Computed values

LDA run on Y4Ir4Ga [C2/m, #12], neutral yttrium monovacancy (VY) (7-fold site), 27 atoms per supercell, pure elements as reference (remark: doubtful: it includes the strain energy of another functional's geometry) finished: defect formation energy = 4.65 eV
PBEsol run on MnNi3Ga2 [P-3m1, #164], (11-20) facet, 8.1 Å thick layer finished: net moment = 0.70 μB per atom
mBEEF run on La4ZnAl2 [R-3m], (10-11) surface, 8.9 Å film finished: density of states within about 0.2 eV of the Fermi level = 0.848 states/eV per atom
PBEsol run on filled beta-Mn-type Mo3Pd2N, (0 0 1) facet, 8.5 Å thick layer finished: surface energy = 2.97 J/m²
HSE06 run on TaWMo4Al2 [R-3m, #166], (11-20) facet, 11.1 Å thick layer (remark: doubtful: it includes the strain energy of another functional's geometry) finished: surface energy = 2.52 J/m²
PBEsol run on CsPbBr3 [Cmcm] finished: bulk modulus = 17 GPa [expt.: CsPbBr3 (orthorhombic perovskite, Pnma): bulk modulus 17.5 GPa (300 K, high-pressure synchrotron powder XRD)]
LDA run on K2SO3 [P-3m1], N substituting for O, 1 in 18 (remark: doubtful: it includes the strain energy of another functional's geometry) finished: substitution energy = 4.37 eV
PBEsol run on YRuSi [P4/nmm, #129], (1 0 0) facet, 14.6 Å thick layer finished: work function = 3.83 eV
HSE06 run on BaZnCr2O8 [R-3] finished: calculated widest gap near the Fermi level = 4.292 eV, calculated gap between filled and empty levels = 4.292 eV
AM05 run on BaH4O2I2 [C2/c, #15], tellurium-on-iodine substitution (TeI), substituted fraction x = 1/8 (remark: doubtful: it includes the strain energy of another functional's geometry) finished: substitution energy = 2.28 eV
r2SCAN+D3(BJ) run on V5Se2S2 [C2/m, #12], (0 0 1) facet, 19.3 Å thick layer finished: calculated band gap = 0.00 eV
r2SCAN+rVV10 run on hexagonal Ni3N, tin-on-nickel substitution (SnNi), substituted fraction x = 1/18 (remark: doubtful: it includes the strain energy of another functional's geometry) finished: substitution energy = 1.61 eV
r²SCAN run on Pt6ZnSb [Fm-3m, #225] finished: lattice constant a = 7.940 Å
r²SCAN run on Ca2CoNiN2 [Pmmm, #47], neutral nitrogen monovacancy (VN) (next to 2 Ni), 24 atoms per supercell finished: mean outward shift of the defect site's first shell of neighbours = -0.019 Å, largest shift of a host atom = 0.029 Å
PBEsol run on Ti3Ir2NiInAl2 [Amm2, #38], (0 1 0) facet, 6.2 Å thick layer finished: surface energy = 2.77 J/m²
PBEsol run on Ti3Ir2NiGa3 [P-62m], (10-10) surface, 18.4 Å film finished: density of states within about 0.2 eV of the Fermi level = 0.641 states/eV per atom
PBEsol run on CoCu2Al4 [Cm, #8] (remark: without LO-TO splitting) finished: top optical phonon = 370 cm⁻¹
PBEsol run on Ba2InO4 [I4/mmm, #139], (1 0 0) facet, 10.5 Å thick layer finished: surface energy = 0.76 J/m²
HSE06 run on Sr2Mg2Zn3CuSi4 [Cm, #8] finished: volume = 19.9 Å³ per atom
r2SCANh run on RbSn2Cl5 [I4/mcm, #140], gallium-on-tin substitution (GaSn), 12.5% Ga doping finished: calculated gap between filled and empty levels = 2.006 eV, net spin moment of the cell = 1 μB, largest spin moment on one atom = 0.411 μB
HSE06 run on RbInP [C2/m, #12], (0 1 0) facet, 6.2 Å thick layer finished: ionization potential = 2.95 eV
HSE12 run on In2AlAs2Sb [Cm], (010) surface, 6.5 Å film finished: calculated band gap = 1.08 eV
r2SCAN+rVV10 run on YPd2Al3 [P6/mmm, #191], nickel-on-aluminum substitution (NiAl), substituted fraction x = 1/18 finished: density of states within about 0.4 eV of the Fermi level = 0.434 states/eV per atom
PET-MAD-S 1.6 (machine-learned potential) run on Ba2Ag2Zn4GaPb [C2, #5] finished: shear modulus (Hill average) = 18.19 GPa, Young's modulus (Hill average) = 48.01 GPa, highest zone-centre vibration of the computed cell = 181.8 cm⁻¹, Poisson's ratio (Hill average) = 0.320, longitudinal speed of sound in a polycrystal = 3.105 km/s, transverse speed of sound in a polycrystal = 1.598 km/s
HSE06 run on In3GaAlSb5 [Imm2, #44], neutral gallium on the antimony site (GaSb) (site 3 of 5), 30 atoms per supercell finished: calculated widest gap near the Fermi level = 0.318 eV, calculated gap between filled and empty levels = 0.000 eV
r²SCAN run on MgH4O2I2 [C2/m, #12], selenium-on-iodine substitution (SeI), substituted fraction x = 1/6 finished: net spin moment of the cell = 1 μB, largest spin moment on one atom = 0.638 μB
r²SCAN run on CoAu2Cu3Sn6 [P3m1] finished: lattice constant a = 4.138 Å, lattice constant c = 15.77 Å
rev-vdW-DF2 run on Sn2S2TeSe [Pmc21, #26] (remark: doubtful: two programs disagree under rev-vdW-DF2) finished: calculated band gap = 0.00 eV
OFR2 run on Ti3Al [I4/mmm], neutral B interstitial, 36-atom cell finished: density of states within about 0.4 eV of the Fermi level = 1.023 states/eV per atom
HSEsol run on Zr4Ru [I4/m], (101) surface, 12.1 Å film finished: work function = 3.19 eV
r2SCAN+rVV10 run on RuSi4P4 [P1, #1] finished: calculated widest gap near the Fermi level = 1.646 eV, calculated gap between filled and empty levels = 1.646 eV [expt.: band gap 1.9 eV (powder, diffuse reflectance)]
AM05 run on MgFeIr2 [Fm-3m, #225], neutral iron monovacancy (VFe), 32 atoms per supercell finished: density of states within about 0.4 eV of the Fermi level = 0.753 states/eV per atom, spin polarisation near the Fermi level = 32.68 %, net spin moment of the cell = 27.1 μB, largest spin moment on one atom = 3.044 μB